Calculated properties

According to rVV10, Zr2PtS3Se3 in P3m1 has a volume per atom of 23.3 Å³/atom.
At the DFT-r2SCAN level, Cd4SnSe5 in I4/mmm, no. 139 (ε_[110] = +2%, uniaxial) shows a volume per atom of 24.0 Å³/atom.
At the DFT-r2SCAN level, ordered ZnGeP1.5Sb0.5 in C2, no. 5 (ε_[010] = -1.2%, uniaxial) shows a volume per atom of 21.7 Å³/atom.
According to DFT (LDA), ordered GaSe0.5S0.5 in R3m, no. 160 has a volume per atom of 22.1 Å³/atom.
When unstrained Fe3Si (Fm-3m) is measured, the volume is 11.34 Å³/atom (diffraction). At the DFT-PBEsol level, Fe3Si in Fm-3m (-1.2% uniaxial strain along [110]) shows a volume per atom of 10.5 Å³/atom.
According to DFT-PBEsol, Be2PN3 in Cmc21 (at 10 GPa) has a volume per atom of 7.5 Å³/atom.
At the DFT-PBEsol level, Mo3W2Ru in P4/mmm, no. 123 shows a volume per atom of 15.2 Å³/atom.
At the DFT-HSE06 level, ordered In0.75Ga0.25P0.25Sb0.75 in R3m, no. 160 (external pressure of 2 GPa) shows a volume per atom of 30.0 Å³/atom.
According to DFT-PBEsol, ordered Au2Sn0.5Si0.5Bi2 in Pm, no. 6 (+0.75% biaxial strain parallel to (001)) has a volume per atom of 25.2 Å³/atom.
At the DFT-PBEsol level, FeAl3 in P4_2/mnm, no. 136 shows a volume per atom of 15.2 Å³/atom.
At the DFT (LDA) level, YPtAuAg in I-4m2, no. 119 (ε_[001] = -0.5%, uniaxial) shows a volume per atom of 17.7 Å³/atom.
At the DFT (LDA) level, CrC2 in P6/mmm, no. 191 (remark: not the ground state; doubtful) shows a volume per atom of 7.7 Å³/atom.
At the DFT-HSE06 level, Sr2ThCu2S5 in C2/m shows a volume per atom of 22.6 Å³/atom.
At the DFT-PBEsol level, ordered Mg0.75Cd0.25 in Pm-3m, no. 221 shows a volume per atom of 21.4 Å³/atom.
According to SevenNet-l3i5 (machine-learned potential), ZnCdCu4O6 in Pmm2 has a volume per atom of 11.7 Å³/atom.
At the r²SCAN+rVV10 level, W4SeTe7 in Cm shows a volume per atom of 25.1 Å³/atom.
At the DFT-r2SCAN level, Cr5Pt in Cmmm, no. 65 (remark: doubtful) shows a volume per atom of 13.9 Å³/atom.
According to PET-OMAD-S (machine-learned potential), ordered GeS0.2Se0.4Te0.4 in R3m, no. 160 has a volume per atom of 23.0 Å³/atom.
According to DFT-PBEsol, NaSc2BiO6 in R3, no. 146 has a volume per atom of 12.7 Å³/atom.
When BCl3 (P63/m) at ambient pressure is measured, the volume is 26.21 Å³/atom (diffraction). At the PET-OMat-S+D3(BJ) (machine-learned potential) level, BCl3 in P6_3/m, no. 176 (external pressure of 1 GPa) shows a volume per atom of 23.7 Å³/atom.
Measurements on TaNi2 (I4/mmm) find a volume of 13.11 Å³/atom (diffraction). According to AM05, TaNi2 in P6/mmm, no. 191 has a volume per atom of 12.6 Å³/atom.
Measurements on unstrained NaAlSe2 (C2/c) find a volume of 24.88 Å³/atom (diffraction). At the DFT-r2SCAN level, NaAlSe2 in C2, no. 5 (ε_[010] = -2.4%, uniaxial) shows a volume per atom of 36.3 Å³/atom.
At the r²SCAN+SOC level, MgPt2 in P-62m, no. 189 shows a volume per atom of 15.4 Å³/atom.
At the DFT-PBEsol level, WMnFeAl in F-43m, no. 216 shows a volume per atom of 12.2 Å³/atom.
According to DFT-PBEsol, Y4PbGe7 in Cm, no. 8 has a volume per atom of 21.5 Å³/atom.
According to LC-ωPBE, Sr4Ga6O12Te in I-43m has a volume per atom of 19.2 Å³/atom.
At the DFT-r2SCAN level, ordered Ga0.4Al0.6P0.6As0.4 in R3m, no. 160 (-0.5% biaxial strain parallel to (0001)) shows a volume per atom of 21.2 Å³/atom.
At the PET-OMat-S (machine-learned potential) level, CaRu2P2 in I4/mmm, no. 139 shows a volume per atom of 16.3 Å³/atom.
Experiment gives ScAuSn (F-43m) a volume of 22.04 Å³/atom (diffraction). At the DFT-r2SCAN level, MgAgAs-type ScAuSn shows a volume per atom of 22.6 Å³/atom.
At the MACE-MPA-0+D3(BJ) (machine-learned potential) level, SnGeO4 in I-4m2 (-2.4% biaxial strain in the (001) plane) shows a volume per atom of 12.2 Å³/atom.
According to WC, Mg2AlNbO6 in Fm-3m has a volume per atom of 10.9 Å³/atom.
According to DFT-HSE06, BaMnFeP2 in I-4m2, no. 119 (remark: doubtful: the cells may be in different spin or electronic states, so their differences needn't come from the stated change) has a volume per atom of 20.9 Å³/atom.